DFT results

When rhombohedral NaHF2 (R-3m) is calculated with PBEsol, the total (electronic + ionic) dielectric constant is 4.
When 2H-SiC (P63mc) (-1.5% uniaxial strain along [11-20]) is calculated with PBEsol, the total (electronic + ionic) dielectric constant is 11. Experimentally, unstrained SiC (phase not stated) has a static permittivity of 9.72 (single crystal, infrared Lorentz oscillator parameter).
We ran PBEsol on cubic PtHfSi (F-43m) and found that its total (electronic + ionic) dielectric constant is 19.
When orthorhombic Nb2O5 (Pbam) (-0.5% uniaxial strain along [010]) is calculated with r2SCAN, the total (electronic + ionic) dielectric constant is 19. Experimentally, unstrained Nb2O5 (amorphous) has a static permittivity of 41.4 (ac value).
We ran PBE+D3(BJ) on trigonal SnZrS4 (P-3m1) and found that its total (electronic + ionic) dielectric constant is 25.
When GaN (+2.4% biaxial strain in the (11-20) plane) is calculated with PBEsol, the total (electronic + ionic) dielectric constant is 11. In the lab, unstrained GaN (2H, P63mc) shows a static permittivity of 8.9.
When wurtzite ZnS (P63mc) is calculated with PBEsol, the total (electronic + ionic) dielectric constant is 9. Measurements on ZnS (F-43m) find a static permittivity of 8.32 (experimental value quoted from earlier work).
We ran PBEsol on tetragonal TiZrCa2O6 (P4mm) and found that its total (electronic + ionic) dielectric constant is 26.
We ran PBE on BaReH9 (P63/mmc) and found that its total (electronic + ionic) dielectric constant is 12.
We ran PBEsol on rhombohedral CaCN2 (R-3m) (-1% biaxial strain in the (0001) plane) and found that its total (electronic + ionic) dielectric constant is 8.
When orthorhombic Al3P2As (Imm2) is calculated with PBEsol, the total (electronic + ionic) dielectric constant is 11.
When trigonal ordered Cd0.5Zn0.5S (P3m1) is calculated with PBEsol, the total (electronic + ionic) dielectric constant is 9.
When MgHfO3 (R3c) is calculated with PBEsol, the total (electronic + ionic) dielectric constant is 16.
When tetragonal MoMgCa2O6 (I4/m) is calculated with PBE, the total (electronic + ionic) dielectric constant is 44.
We ran r2SCAN on rhombohedral GaAlO3 (R3c) (+2.4% biaxial strain in the (0001) plane) and found that its total (electronic + ionic) dielectric constant is 14.
We ran r2SCAN on monoclinic ordered Al0.5In0.5N (Cm) (+0.75% biaxial strain in the (001) plane) and found that its total (electronic + ionic) dielectric constant is 10.